DFT (PBE) gives lanarkite (Pb2SO5) a unit-cell edge length a of 14.00 Å, a b of 5.802 Å, a unit-cell edge length c of 7.196 Å, a ρ_calc of 6.583 g/cm^3, an average nearest-neighbor distance of 1.810 Å and a β (conventional cell) of 114.7 deg. As measured, it has a = 13.746, b = 5.696, c = 7.066 Å (on the paper's own axes) and a density of 6.92 g/cm³ (lanarkite, given as specific gravity).